Computed values

GeCrTe3 (R-3, rhombohedral) / rVV10 / magnetic moment per atom 0.60 μB/atom; vs measured: saturation moment per atom = 0.6 μB (layered van der Waals honeycomb, single crystal, 2 K, isothermal magnetization)